At the HSE06 level, Cs2Pb2O3 in R-3m shows a volume of 27.8 Å³ per atom. At the HSE06 level, Zr2RuSi2 in Immm (-0.5% uniaxial strain along [001]) shows a volume of 16.5 Å³ per atom. According to PBEsol, KLu2F7 in Cmmm (remark: doubtful: two programs disagree under PBEsol) has a volume of 16.0 Å³ per atom. According to MS-PBEl, ZnSiAs2 in R3m has a volume of 22.0 Å³ per atom. In the lab, V3Ge (Pm-3n) shows a volume of 13.48 Å³/atom (diffraction). At the TM level, A15-type V3Ge shows a volume of 13.2 Å³ per atom. At the r2SCAN level, BaAg3Ga in I4mm shows a volume of 24.1 Å³ per atom. According to rVV10, SnCl3 in C2/m has a volume of 33.4 Å³ per atom. At the MS-B86bl level, HfZrSiP in R3m shows a volume of 19.0 Å³ per atom.